With PBE, we obtain for Cr<sub>3</sub>Pd<sub>7</sub>Au<sub>2</sub> (Pmmn) a maximum local spin moment of 3.290 Bohr magnetons.
With revPBE, we obtain for a sheet of InGaSSe (remark: doubtful) an ionization potential of 5.7 eV.
Calculations on Cd<sub>2</sub>ZnS<sub>3</sub> (Imm2) with PBE yield an enthalpy of formation of -0.7 eV atom⁻¹.
Calculations on NbW<sub>3</sub>TiN<sub>5</sub> (P3m1) with PW91 yield a density of states N(E) averaged over approximately E<sub>F</sub> ± 0.2 eV of 0.470 states/eV per atom.
Calculations on WMoO<sub>6</sub> (Pmc2<sub>1</sub>) (biaxial ε<sub>∥</sub> = +1.5%, (001) plane) with rev-vdW-DF2 yield a unit cell dimension a of 3.796 angstrom, a lattice parameter b of 3.900 angstrom, a lattice parameter c of 13.87 angstrom, a mass density of 6.080 g/cm3, a mean NN distance of 1.791 angstrom and a shortest bond length from O to its first coordination sphere of 1.679 angstrom.
Calculations on TaTiNb<sub>2</sub>Cu<sub>4</sub> (P4mm) (P = 16 GPa) with SevenNet-l3i5 (machine-learned potential) yield a volume per atom of 14 Å^3/atom.
Calculations on BaAlBO<sub>3</sub>F<sub>2</sub> (P-62c) with PBEsol yield a C33 of 95.40 GPa and a C44 of 40.92 GPa.
Calculations on HfSiO<sub>4</sub> (F-43m) (with the lattice vectors of GeSiO<sub>4</sub>) with PBE0@PBE yield a calculated bandgap energy of 7.4 eV. Experiment gives unstrained HfSiO4 (amorphous) a band gap of 6.0 eV.
With PBEsol, we obtain for AgBiO<sub>2</sub> (P6<sub>3</sub>/mmc) an energy difference ΔE with respect to the P4mm phase of -140.1 meV per atom.
With PET-OMat-S (machine-learned potential), we obtain for LaScO<sub>3</sub> (R-3c) a volume per atom of 14 Å^3/atom. In the lab, LaScO3 (Pnma) shows a volume of 13.31 Å³/atom (diffraction).
With HSE06, we obtain for NiAlF5 (C2/m) a maximum local spin moment of 1.822 Bohr magnetons.
Calculations on a two-dimensional (2D) nanosheet of SrZrTe<sub>6</sub> (+3.6% in-plane biaxial strain) with PBEsol yield a density of states N(E) averaged over approximately E<sub>F</sub> ± 0.2 eV of 0.485 states/eV per atom and a mean normal membrane stress (tension positive) of 5.510 N/m.
With r2SCAN, we obtain for MgLa<sub>3</sub> (Pm-3m) (remark: doubtful) a mean carrier speed at the Fermi energy of 3.673 10⁵ m/s.
Calculations on Zn<sub>2</sub>SSe (I-42m) with Stillinger-Weber (force field) yield a volume per atom of 21 Å^3/atom.
Calculations on a two-dimensional (2D) nanosheet of InBCO with PBE (remark: doubtful) yield an electron affinity (EA) of 6.9 eV.
Calculations on Ba<sub>3</sub>Ti<sub>2</sub>SnO<sub>9</sub> (Cmmm) (biaxial ε<sub>∥</sub> = -2%, (001) plane) with PBE yield a strain energy per atom of 11.13 meV per atom and a mean in-plane stress σ<sub>∥</sub> (positive = tensile) of -6.614 GPa.
With r2SCAN, we obtain for a two-dimensional (2D) nanosheet of GeInSbTe<sub>4</sub> (remark: doubtful) an ionization potential of 5.5 eV.
Calculations on HfZr<sub>7</sub>N<sub>8</sub> (I4/mmm) with PET-OMat-S (machine-learned potential) yield an enthalpy of formation of -1.8 eV atom⁻¹.
Calculations on Cs2Li3VO4 (Ibam) with PBE+U yield a volume per atom of 16 Å^3/atom.
Calculations on BaTaO<sub>3</sub> (Pm-3m) with PBEsol yield an enthalpy of formation of -3.0 eV atom⁻¹.
With optB86b-vdW, we obtain for LaYAl<sub>2</sub>O<sub>6</sub> (I-42m) a calculated smallest direct gap of 3.710 eV.
With optB88-vdW, we obtain for WMoSe<sub>4</sub> (C2/m) (ε_[010] = -3%, uniaxial) (remark: doubtful) a conduction-band effective mass of 0.48 m₀.
With HSE06@PBE, we obtain for Ga<sub>3</sub>AlAs<sub>4</sub> (Pm) a calculated smallest direct gap of 1.438 eV. When Ga0.75Al0.25As (alloy, F-43m) is measured, the band gap is 1.81 eV (film, 300 K, direct, reflectivity).
Calculations on Mg<sub>4</sub>CdZnAs<sub>4</sub> (Pm) (biaxial ε<sub>∥</sub> = -1%, (100) plane) with PBEsol yield a unit cell dimension a of 6.660 angstrom, a lattice parameter b of 4.229 angstrom, a lattice parameter c of 7.222 angstrom, a mass density of 4.692 g/cm3, a mean NN distance of 2.622 angstrom and a shortest bond length from Cd to its first coordination sphere of 2.664 angstrom.
Calculations on Ga<sub>5</sub>P<sub>3</sub>As<sub>2</sub> (Imm2) with PBEsol (remark: doubtful) yield a relative permittivity ε<sub>r</sub> (electronic contribution, averaged over directions) of 11.70 and an orientationally averaged refractive index in the long-wavelength limit of 3.420.
With PET-OMat-S (machine-learned potential), we obtain for AuCu<sub>2</sub>AsS<sub>4</sub> (P-42m) a volume per atom of 20 Å^3/atom.
Calculations on BaSrZrTiO<sub>6</sub> (Pmmm) with PBE yield a conduction-band effective mass of 0.58 m₀.
Calculations on Sr<sub>2</sub>AlTaO<sub>6</sub> (P4/mmm) with PBE yield an enthalpy of formation of -3.2 eV atom⁻¹.
With PBEsol, we obtain for Ge2Si9C (P3m1) (+1.6% biaxial strain in the (0001) plane, other dimensions held) a mean NN distance of 2.274 angstrom, a shortest bond length from Si to its first coordination sphere of 1.926 angstrom and a distance from Si to its farthest first-shell neighbor of 2.440 angstrom.
Calculations on RuCoNi<sub>2</sub>Si<sub>8</sub> (Cm) (sheared by +1.8% between the [100] and [010] axes) with PET-OMat-S (machine-learned potential) yield a strain energy per atom of 0.538 meV per atom and a shear stress τ of 0.721 GPa.
Calculations on NiCu<sub>3</sub> (Pmmm) (biaxial ε<sub>∥</sub> = -3.6%, (001) plane) with PBE yield a unit cell dimension a of 2.458 angstrom, a lattice parameter b of 3.448 angstrom, a lattice parameter c of 5.313 angstrom, a mass density of 9.193 g/cm3, a mean NN distance of 2.458 angstrom and a shortest bond length from Cu to its first coordination sphere of 2.458 angstrom.
Calculations on Ti<sub>2</sub>NbVN<sub>4</sub> (C2/m) (biaxial ε<sub>∥</sub> = +2.4%, (001) plane) with GFN1-xTB (tight binding) yield a strain energy per atom of 13.87 meV per atom and a mean in-plane stress σ<sub>∥</sub> (positive = tensile) of 9.859 GPa.